formula	space group	measured	theory	volume [Å^3/atom]
Nb₂Mo₃	P4/mmm	-	r2SCAN meta-GGA	16
Cs2PbZn2Se4	C2/m	-	r2SCAN+rVV10	30
La₃RuGe₂	Pnma	-	r2SCAN meta-GGA	27
Cu5ZnAl	Cmcm	-	r2SCAN meta-GGA	13
Na₂TbDyTe₄	P2/m	-	r2SCAN+rVV10	31
NbCo₅Al₄	P4/mmm	-	r2SCAN meta-GGA	12
monoclinic lithium hexafluorovanadate(III)	-	volume 10.46 Å³/atom (diffraction)	r2SCAN+U	10
Th4GeSe2S	P2/m	-	r2SCAN+rVV10	26
Rb3KCdCl6	R-3c	-	r2SCAN+rVV10	30
YMg₄Pt₁₅	P4/mmm	-	r2SCAN meta-GGA	16
Sc₆Se₅	C2/m	-	r2SCAN meta-GGA	21
Sr₃Ir₂H₁₂	P3̄m1	-	r2SCAN meta-GGA	12